Formula, Symmetry, System, experimental value, Method, Result
montroydite (mercury(II) oxide), -, +0.75% [100] uniaxial strain, -, r²SCAN+D3(BJ), elastic strain energy 0.256 meV/atom; σ_uniaxial (tensile > 0) 0.692 GPa
Y2PdZn, P4/mmm, -, -, HSE06, min. optical phonon freq. at Γ (imag. as negative) 83.68 cm^-1
GdGePd, No. 189, -, -, r²SCAN, formation energy per atom -0.89 eV atom⁻¹
C12H24MnN6O2S4, No. 14, -, "volume 10.80 Å³/atom (200 K, diffraction)", r²SCAN+D3(BJ), V/N 10.3 Å³ per atom